[r2SCAN meta-GGA] Cs2MoOCl5 (I4mm, tetragonal): V/N = 30 Å³/atom
[MACE-MPA-0 (machine-learned potential)] KNaTl2Cl8 (I-4): V/N = 31 Å³/atom
[r2SCAN meta-GGA] Nb2Ni7 (C2/m, monoclinic): V/N = 12 Å³/atom
[HSE06 hybrid DFT] Ag2Sb2MnTe6 (C2/m, monoclinic): V/N = 29 Å³/atom
[DFT (PBEsol)] SiGeO4 (Cmmm, orthorhombic): V/N = 9 Å³/atom
[BLYP] rocksalt InAs, at 3 GPa: V/N = 25 Å³/atom; vs measured: InAs (F-43m) at ambient pressure: volume = 27.79 Å³/atom (diffraction)
[rVV10] FeN3O3Br (P63mc), at 3 GPa: V/N = 15 Å³/atom
[vdW-DF2] Cu3PO4 (P-43m, cubic): V/N = 13 Å³/atom
[DFT (PBEsol)] AlCu7 (P-6m2, hexagonal): V/N = 12 Å³/atom
[MS0] Ca2AuO2Cl (R-3m, rhombohedral), +1% biaxial strain in the (0001) plane: V/N = 20 Å³/atom
[WC] Sr2RuS4 (I4/mmm, tetragonal), at 4 GPa: V/N = 21 Å³/atom
[r2SCAN meta-GGA] Co2PdPtNi8 (C2/m, monoclinic): V/N = 11 Å³/atom
[PET-OMat-S (machine-learned potential)] ScInAl2N4 (C2/m): V/N = 10 Å³/atom
[PET-OMat-S (machine-learned potential)] Sr3Pb3N2Bi2 (P-3m1, trigonal), at 1 GPa: V/N = 28 Å³/atom
[DFT (PBEsol)] In4AlN5 (Cm, monoclinic), -1% biaxial strain in the (001) plane: V/N = 14 Å³/atom
[DFT (PBEsol)] InAl4As4Sb (I-4m2, tetragonal), at 2 GPa: V/N = 24 Å³/atom
[PET-OMat-S (machine-learned potential)] hexagonal La2O3 (P-3m1, trigonal): V/N = 17 Å³/atom; vs measured: La2O3 (Ia-3): volume = 18.62 Å³/atom (diffraction)
[TM] KBr3 (R-3m, rhombohedral): V/N = 46 Å³/atom
[DFT (PBEsol)] LaPtGa2 (Cmmm, orthorhombic), -1.5% biaxial strain in the (010) plane: V/N = 20 Å³/atom
[r2SCAN meta-GGA] Co2Al3 (I4/mmm, tetragonal), at 1.5 GPa: V/N = 12 Å³/atom
[HSE06 hybrid DFT] alpha-Ti3C2Si: V/N = 12 Å³/atom; vs measured: volume = 11.96 Å³/atom (diffraction)
[r2SCAN meta-GGA] Zn4InPbSi2As8 (Amm2, orthorhombic), -1% uniaxial strain along [010]: V/N = 23 Å³/atom
[DFT (PBEsol)] TiCr2Pt9 (P4/mmm, tetragonal): V/N = 15 Å³/atom
[SCAN+rVV10] Co3Ni (P63/mmc, hexagonal): V/N = 10 Å³/atom
[PET-OMAD-S+D3(BJ) (machine-learned potential)] SnZrSSe3 (P21/m, monoclinic): V/N = 23 Å³/atom
[MACE-MPA-0 (machine-learned potential)] MnPtNiIn (F-43m, cubic), at 4 GPa: V/N = 15 Å³/atom
[DFT (PBEsol)] Ti3MoRu3Co (P4mm, tetragonal): V/N = 14 Å³/atom
[rev-vdW-DF2] SnTe (Pnma, orthorhombic): V/N = 32 Å³/atom; vs measured: SnTe (Fm-3m): volume = 31.45 Å³/atom (diffraction)
[r2SCAN meta-GGA] LaPt2Ga2 (P4/nmm): V/N = 20 Å³/atom
[r2SCAN meta-GGA] Pt3In (I4/mmm, tetragonal), +2.4% uniaxial strain along [110]: V/N = 16 Å³/atom; vs measured: unstrained Pt3In (Pm-3m): volume = 15.86 Å³/atom (diffraction)
[r2SCAN meta-GGA] MgCd3Zn2Te6 (Cm, monoclinic): V/N = 33 Å³/atom
[r2SCAN meta-GGA] Zr4NiGa (P4/mcc, tetragonal), at 6 GPa: V/N = 19 Å³/atom